Calculated properties

At the r²SCAN level, YMnIn intermetallic [P3m1] shows a formation energy of -0.31 eV per atom.
According to r²SCAN, AgCuF4 [P-1] has a computed band gap of 0.29 eV.
At the r²SCAN level, Mn₂CoCuSe₄ [I4̄] shows a largest atomic moment of 4.13 μB, a magnetisation of 0.39 T, a size of the spin polarisation at Fermi level of 100 % and a lead of parallel spins over the best other order of -80 meV per magnetic atom.
According to r²SCAN, Ga3Al [Pmn21] has a computed band gap of 0.00 eV.
When Tl3PS4 (Pnma) is measured, the volume is 26.53 Å³/atom (diffraction). According to r²SCAN+rVV10, thallium tetrathiophosphate [P$\bar{4}$2$_1$c] has a volume of 26.8 Å³ per atom.
As measured, Na3VO4 (cubic) has a density of 2.722 g/cm³. According to r²SCAN, sodium orthovanadate [I$\bar{4}$3m] has a density of 3.04 g/cm³ and a cohesive energy of 4.67 eV/atom.
At the r²SCAN with spin-orbit coupling in second variation level, FeSbO4 [I41md] shows an orbital moment of the most magnetic atom in r2SCAN of 0.012 μB.
At the GGA-PBE level, UScAl$_4$ intermetallic [F$\bar{4}$3m] shows a largest atomic moment of 2.32 μB, a magnetisation of 0.00 T, a size of the spin polarisation at Fermi level of 0.0 % and a lead of parallel spins over the best other order of -13 meV per magnetic atom.
At the r²SCAN level, the tungsten nickel silicide WNiSi [Pnma] shows a density of 11.95 g/cm³, a cohesive energy of 6.12 eV/atom and a states at Fermi level of 0.31 per eV per atom.
At the r²SCAN level, ScRh$_2$Sn$_2$ intermetallic [Pmmn] shows a net magnetic moment of 0.00 μB per atom.
In experiments on NiSb2O6 (P42/mnm), the ordered moment is 1.6 μB (for Ni, 1.5 K, neutron powder diffraction). At the r²SCAN level, trirutile nickel antimonate shows a largest atomic moment of 1.66 μB, a magnetisation of 0.00 T and a lead of parallel spins over the best other order of -9 meV per magnetic atom.
At the GGA-PBE level, the uranium cobalt carbide UCoC$_2$ [P4/nmm] shows a density of 12.10 g/cm³, an energy above competing phases of -14 meV/atom, a cohesive energy of 6.92 eV/atom and a states at Fermi level of 1.17 per eV per atom.
At the HSE06 level, the yttrium magnesium fluoride Y$_2$MgF$_8$ [C2/m] shows a computed least direct gap of 9.57 eV.
When MnFeGaO4 (spinel, Fd-3m) is measured, the saturation moment per atom is 0.0786 μB (slowly cooled). According to r²SCAN+U, the manganese iron gallium oxide MnFeGaO$_4$ [Cm] has a net magnetic moment of 0.00 μB per atom.
At the GGA-PBE level, NaCrV2O6 [C2/c] shows a density of 3.79 g/cm³, an energy above competing phases of 33 meV/atom, a cohesive energy of 5.67 eV/atom and a states at Fermi level of 0.21 per eV per atom.
According to HSE06, sulvanite copper niobium sulfide [P$\bar{4}$3m] has a computed least direct gap of 3.11 eV.
At the r²SCAN level, the yttrium aluminum fluoride YAlF$_6$ [R$\bar{3}$] shows a shear modulus of 25 GPa and a Young's modulus of 43 GPa.
According to r²SCAN+rVV10, the promethium actinium sulfide Pm$_3$Ac$_2$S$_4$ [P$\bar{3}$m1] (remark: 4f moments left out) has a largest atomic moment of 0.09 μB, a magnetisation of 0.00 T and a size of the spin polarisation at Fermi level of 0.0 %.
According to r²SCAN+U+rVV10, Fe$_2$TlOCl$_5$ [P4/mbm] has a volume of 22.3 Å³ per atom.
According to r²SCAN, AlSiTe$_3$ [P$\bar{3}$1m] has a density of 4.75 g/cm³ and a cohesive energy of 3.35 eV/atom.
According to r²SCAN+rVV10, the chromium manganese phosphide CrMnP$_8$ [P1] has a shear modulus of 110 GPa and a Young's modulus of 255 GPa.
According to r²SCAN, KRuRhSb2 [P4/nmm] has a formation energy of -0.39 eV per atom.
According to r²SCAN, the lead copper oxide Pb$_4$CuO$_5$ [P2$_1$/m] has a density of 7.72 g/cm³ and a cohesive energy of 4.05 eV/atom.
At the r²SCAN+rVV10 level, YLuO$_2$I$_2$ [P4mm] shows a density of 6.60 g/cm³, an energy above competing phases of 3 meV/atom and a cohesive energy of 5.92 eV/atom.
According to r²SCAN, the calcium iron rhodium arsenide CaFeRhAs$_2$ [I$\bar{4}$m2] has a density of 6.42 g/cm³, an energy above competing phases of 69 meV/atom, a cohesive energy of 4.27 eV/atom and a states at Fermi level of 0.69 per eV per atom.
At the PBEsol with Hubbard-I f levels level, SmCd$_2$Ga$_2$ intermetallic [Pmma] shows a computed gap in the Hubbard-I limit, where it is zero or a 4f level sets it of 0.0 eV.
According to Slack's formula on r²SCAN+U's elastic constants, Mn$_2$Na$_3$SbO$_6$ [C2/m] has a lattice thermal conductivity at 300 K by Slack's formula of 8.7 W/(m K).
At the r²SCAN level, the thallium gallium oxide TlGaO$_2$ [P4$_1$2$_1$2] shows a net magnetic moment of 0.00 μB per atom.
According to r²SCAN, the vanadium carbide V$_3$C$_2$ [R$\bar{3}$m] has a net magnetic moment of 0.00 μB per atom.
According to r²SCAN+rVV10, Mg3SbAs [P63mc] has a volume of 26.3 Å³ per atom.
According to r²SCAN, the gadolinium iridium germanide GdIrGe [Pnma] has a shear modulus of 59.2 GPa and a Young's modulus of 155 GPa.
At the r²SCAN level, AgSH [P213] shows a volume of 21.1 Å³ per atom.